DFT results

According to DFT-HSE06, Ag2InGaSeTe3 (P1) has a theoretical electronic band gap of 1.09 eV. At the B1WC level, TiSnS4 (I-4) shows a theoretical electronic band gap of 1.97 eV. According to LAK, LaPdSi (P-6m2) (+1.2% uniaxial strain along [1-100]) has a theoretical electronic band gap of 0.00 eV. According to HSEsol, hexagonal OsHfP (P-62m) has a theoretical electronic band gap of 0.00 eV. In the lab, OsHfP (P-62m) shows a band gap of 0 eV (Fe2P type, a metal, no gap). According to SCAN0, monoclinic ordered GeI1.25Br0.75 (Cm) has a theoretical electronic band gap of 3.33 eV. At the WC+SOC level, Ag3Ga (Pm-3m) (+0.8% biaxial strain in the (111) plane) shows a theoretical electronic band gap of 0.00 eV. At the DFT-HSE06 level, tetragonal Al2Te5 (I4/m) shows a theoretical electronic band gap of 1.82 eV. At the DFT-HSE06 level, trigonal WZrS2Te2 (P3m1) (at p = 4 GPa) shows a theoretical electronic band gap of 0.00 eV. According to DFT-HSE06, orthorhombic PbY (Cmcm) has a theoretical electronic band gap of 0.00 eV. According to sX-LDA, β-cristobalite SiO2 (I-42d) (+2% uniaxial strain along [110], other dimensions held) has a theoretical electronic band gap of 7.30 eV. Measurements on SiO2 (P3221) find an optical gap of 8.5 eV (the onset of absorption, not the exciton's peak, at 80 K, by optical absorption, on a single crystal). According to DFT-r2SCAN, NbVAu8 (Cmmm) has a theoretical electronic band gap of 0.00 eV. At the B1WC level, tetragonal ordered In0.5Al0.5P (I-42d) shows a theoretical electronic band gap of 2.37 eV. Measurements on In0.5Al0.5P (alloy, F-43m) find a smallest direct gap of 2.61 eV (film, 6e+17 carriers per cm³, p-type cladding layer in laser structure, photoreflectance).